Calculated properties

[HSE06] trigonal Ge₃P₄ (P31c, trigonal): calculated energy gap = 1.2 eV
[PBEsol] tetragonal Ta₃ZrGe₄Te₄ (I4mm, tetragonal): calculated energy gap = 0.0 eV
[HISS+SOC] trigonal Mo₂Ti₃Nb₄ (P3̄m1, trigonal), using the Nb₄W₃Mo₂ cell parameters: calculated energy gap = 0.0 eV
[HSE06] cubic SnMoTi₆ (Pm3̄, cubic): calculated energy gap = 0.0 eV
[LDA] orthorhombic Ni₆CuNb (Cmmm, orthorhombic): calculated energy gap = 0.0 eV
[HSE06] tetragonal ZrHf₃N₄ (P4/mmm, tetragonal): calculated energy gap = 0.0 eV
[LDA] monoclinic Hg₂Cd₂Mg₂TeS₅ (C2, monoclinic), uniaxially strained by +1.5% along [010]: calculated energy gap = 0.5 eV
[optB88-vdW] orthorhombic Mo₄WNb (Cmmm, orthorhombic): calculated energy gap = 0.0 eV
[HSE06] AgAlTe2 (I-42d): calculated energy gap = 2.1 eV; vs measured: band gap 2.27 eV (300 K, room-temperature measurement quoted from Tell et al.)
[DD-RSH-CAM] orthorhombic dicadmium stannate (Pbam, orthorhombic), uniaxially strained by +0.75% along [001]: calculated energy gap = 3.1 eV
[HSE06] monoclinic Cd₂K₂OSe₂ (C2/m, monoclinic), under biaxial strain of -1.5% in the (010) plane: calculated energy gap = 2.4 eV
[DD-RSH-CAM] cubic Li₆OTe₂ (Fm3̄m, cubic): calculated energy gap = 2.2 eV
[HISS] orthorhombic Ga₂NP (Pmn2₁, orthorhombic): calculated energy gap = 0.8 eV
[r2SCAN] orthorhombic Sn₃Rh₂IrMn₃Ti₃ (Imm2, orthorhombic): calculated energy gap = 0.2 eV
[LDA] hexagonal MoVS₂Se₂ (P6̄m2, hexagonal): calculated energy gap = 0.0 eV
[LDA] BaMnGe (P4/nmm), -1% biaxial strain in the (100) plane: calculated energy gap = 0.0 eV